Simulation summary

Within PBE, dreyerite (BVO) (-1.2% uniaxial strain along [110]) (remark: without LO-TO splitting) is found to have a highest phonon wavenumber at q = 0 (without LO–TO splitting) of 839 1/cm. As measured, unstrained BiVO4 (I41/amd) has a highest zone-centre phonon of 858 cm⁻¹ (Raman). Within PBEsol, InGaAl2Sb4 (Pmm2) (at 3 GPa) (remark: without LO-TO splitting) is found to have a highest phonon wavenumber at q = 0 (without LO–TO splitting) of 333 1/cm.